DFT results

formula; symmetry; case; functional; cell volume per atom [Å3/atom]; observed
ordered Hg₀.₅Cd₀.₅S₀.₅Te₀.₅; R3m; -0.75% isotropic strain within the (10-10) plane; DFT (PBEsol); 29.2; -
ordered PbHf₀.₅Ti₀.₅O₃; I4mm; -; DFT (r2SCAN); 13.3; -
zinc-blende cadmium(II) sulfide; F-43m; -; rSCAN; 25.2; volume 24.81 Å³/atom (diffraction)
6H-SiC; P63mc; started as P63mc (form 2); GFN1-xTB (tight binding); 11.3; volume 10.36 Å³/atom (6-layer polytype, diffraction)
Ti₅C₂N₃; R-3m; -; PET-MAD-S 1.6 (machine-learned potential); 9.8; -
CoNi₃Si₈; P4/mmm; -1% isotropic strain within the (001) plane; GFN1-xTB (tight binding); 14.6; -
ZrTaSi₄; F222; +2% uniaxial deformation along [001]; PET-MAD-S 1.6 (machine-learned potential); 15.5; -
gadolinium nickel borocarbide (GdNi₂B₂C); I4/mmm; -; DFT (PBE); 11.0; -
GaB3N2P2; Imm2; -0.8% biaxial strain in the (010) plane; PBE+D3(BJ); 14.2; -
ZrSSe; P3m1; -; r2SCAN+rVV10; 24.3; -
Cd₃SeTe₂; P6₃mc; -; bond-order (force field); 31.8; -
LiIn; R-3m; -; MACE-MPA-0 (machine-learned potential); 21.7; LiIn (Fd-3m): volume 19.53 Å³/atom (diffraction)
ordered Mg₀.₅Zn₂.₅As₂; P-42m; -; DFT (PBE); 21.5; -
Pb2RuSnO6; P4/mmm; -; DFT (PBEsol); 12.8; -
Cd2SnSe3; P-3m1; -; DFT (PBEsol); 24.1; -
Pt₅Pd₃Si₈; Pm; +1% uniaxial deformation along [001]; PET-OMAD-S (machine-learned potential); 14.8; -
ordered Hg₀.₅Zn₀.₅S; P3m1; +2% uniaxial deformation along [11-20]; Stillinger-Weber (force field); 22.5; -
gallium(III) arsenide (GaAs); -; +1.5% isotropic strain within the (110) plane; bond-order (force field); 23.2; unstrained GaAs (F-43m): volume 22.59 Å³/atom (diffraction)
BeCd₂HgSe₄; Pm; -; PET-OMAD-S (machine-learned potential); 25.0; -
NaCl-type scandium monoarsenide; -; -; SevenNet-l3i5 (machine-learned potential); 20.7; volume 20.39 Å³/atom (diffraction)
NiTa2O6; P42/mnm; no spin; DFT (LDA); 10.8; NiTa2O6 (P42/mnm): volume 11.33 Å³/atom (diffraction)
ordered Ca₀.₅Sr₀.₅SnO₃; P4/mmm; -; AM05; 13.5; -
barium zinc oxide (BaZnO₂); P3₁21; -; rigid-ion Morse (force field); 17.1; volume 17.00 Å³/atom (diffraction)
Ca₃MgF₈; Cmmm; -1% isotropic strain within the (010) plane; DFT (PBE); 12.9; -